Calculated properties

Crystal	Space group	System	Theory	Remark	Result	expt.
orthorhombic Sr2SnSe5	#18	-	vdW-DF2	-	volume 30.2 Å³ per atom	volume 26.77 Å³/atom (293 K, diffraction)
tetragonal TlInTe2	#140	geometry from r2SCAN plus rVV10 nonlocal correlation	G₀W₀@r²SCAN, plus r²SCAN's shift by spin-orbit coupling	-	calculated least direct gap 1.20 eV	-
columbite-(Mn) (MnNb2O6)	-	-	r²SCANh	-	calculated least direct gap 3.26 eV	-
B2 YIr	-	-	revTPSS	-	formation energy -0.69 eV per atom	formation enthalpy -132 kJ/mol (powder, direct synthesis calorimetry at 1473 K)
monoclinic Pb2O3	#14	at the r2SCAN geometry	r²SCAN with independent particles and HSE06's gap, where absorption reaches 1 per μm	by direct transitions alone, 0.22 eV above the indirect gap	calculated optical gap 2.22 eV	-
orthorhombic Bi2Fe4O9	#55	-	r²SCAN+rVV10	-	spin moment of Fe 3.81 μB; spin moment of O 0.20 μB	ordered moment 3.52 μB (single crystal, for Fe, 15 K, single-crystal neutron diffraction)
2H-MoSe2	-	-	HSEsol	-	calculated least direct gap 2.00 eV	smallest direct gap 1.6 eV (2H)
rocksalt KI	-	-	DFT (LDA)	-	elastic constant C33 40.4 GPa; elastic constant C44 3.6 GPa; elastic constant C66 3.6 GPa	C44 3.7 GPa (295 K)
monoclinic Pr2Te4O11	#15	at the r2SCAN geometry	G₀W₀@HSE06	4f levels left out	calculated least direct gap 5.92 eV	-
V4O7	P-1	-	revTPSS	-	spin moment of V 1.24 μB	-
wolframite-type MgWO4	P2/c	-	DFT-r2SCAN	-	highest phonon at Γ with LO-TO splitting 932 cm⁻¹	-
wurtzite CdSe	P63mc	-	DFT-r2SCAN	-	formation energy -0.76 eV per atom	formation enthalpy -136.6 kJ/mol, or -0.7079 eV/atom (α, 298.15 K, emf)
colquiriite LiCaAlF6	-	-	vdW-DF3-opt2	-	lattice constant a 5.014 Å; lattice constant c 9.624 Å	a = 4.996, c = 9.636 Å (LiCaAlF6 type)
gupeiite (Fe3Si)	-	-	rev-vdW-DF2	-	longitudinal speed of sound 6.94 km/s; transverse speed of sound 3.69 km/s; Debye temperature 546 K	Debye temperature 435 K
rocksalt TaC	#225	-	optB88-vdW	-	formation energy -0.65 eV per atom	formation enthalpy -34 kcal/mol (cubic face-centered)
hexagonal LuCo3B2	#191	-	r²SCAN+D4	-	lattice constant a 4.954 Å; lattice constant c 2.922 Å	a = 4.959, c = 3.035 Å (diffraction)
zero-dimensional perovskite Cs4PbBr6	#167	-	DFT-PBEsol	-	lattice constant a 13.597 Å; lattice constant c 17.142 Å	a = 13.719, c = 17.308 Å (trigonal zero-dimensional halide, powder, 298 K, hexagonal setting, synchrotron XRD)
high-temperature GeS2	-	-	OFR2	-	lattice constant a 6.748 Å; lattice constant b 16.217 Å; lattice constant c 11.927 Å; cell angle β 90.72 degrees	a = 6.695, b = 16.037, c = 11.423 Å (monoclinic layered, single crystal, 300 K, single-crystal X-ray diffraction, on the paper's own axes)
triclinic AgPd(IO3)3	#2	at the r2SCAN geometry	DFT-HSE06	it relaxed far from the starting structure	calculated least direct gap 3.37 eV	-
monoclinic Ga4SnSe7	#7	-	RPBE	-	lattice constant a 7.870 Å; lattice constant b 6.990 Å; lattice constant c 13.630 Å; cell angle β 104.91 degrees	a = 7.577, b = 6.666, c = 13.023 Å (293 K, X-ray diffraction, on the paper's own axes)
alpha-TeO2	-	at the r2SCAN geometry	r²SCAN with independent particles and HSE06's gap	-	electronic permittivity 4.86	electronic permittivity 5.38 (alpha, tetragonal paratellurite, single crystal, along c, 300 K, FT-IR reflectance)
tetragonal Ba2TbNbO6	#87	-	B3LYP	4f levels left out	calculated band gap 4.91 eV	-
cubic BaF2	-	-	PBE+D3	-	bulk modulus 57 GPa	bulk modulus 55.52 GPa (fluorite, single crystal, 295 K, adiabatic, from single-crystal constants, ultrasonic pulse)
monoclinic Mg48Si34O85(OH)62	#6	-	revPBE	-	elastic constant C33 179 GPa; elastic constant C44 60.9 GPa; elastic constant C66 12.8 GPa	-
orthorhombic Ba2SmInSe5	#36	geometry from r2SCAN plus rVV10 nonlocal correlation	r²SCAN0	4f levels left out	calculated band gap 2.88 eV	-
GaN	-	-	HSE06+D3	-	isotropic shear modulus 116 GPa; isotropic Young's modulus 295 GPa; isotropic Poisson's ratio 0.265; elastic constant C11 378 GPa; elastic constant C12 144 GPa; elastic constant C13 105 GPa	shear modulus 121 GPa (hexagonal, Voigt average of measured single-crystal stiffnesses), Young's modulus 287 GPa (wurtzite), Poisson's ratio 0.183 (298 K), C11 390 GPa (single crystal, 300 K), C12 141 GPa (wurtzite, 300 K), C13 106 GPa (wurtzite)
monoclinic KClO3	-	-	rev-vdW-DF2	-	volume 17.1 Å³ per atom	volume 17.05 Å³/atom (diffraction)
monoclinic CuMnO2	-	-	r²SCAN+rVV10	-	formation energy -1.55 eV per atom	-
orthorhombic Sr2SnS3F2	#62	-	PBE+D3	-	volume 20.7 Å³ per atom	volume 20.79 Å³/atom (diffraction)
tetragonal Nb5Ga3	#140	-	MACE-MPA-0 (a learned potential that was trained on PBE), at its own relaxed structure and not DFT's	-	volume 17.0 Å³ per atom	volume 16.78 Å³/atom (diffraction)
rhombohedral RbBO2	#167	-	PBE+D3	-	volume 16.3 Å³ per atom	volume 16.12 Å³/atom (293 K, diffraction)
orthorhombic TbMnO3	#62	-	r²SCAN+rVV10	4f moments left out	spin moment of Mn 3.23 μB	ordered moment 3.95 μB (for Mn, the largest moment in an elliptical cycloid, at 12 K, by neutron diffraction, on a powder)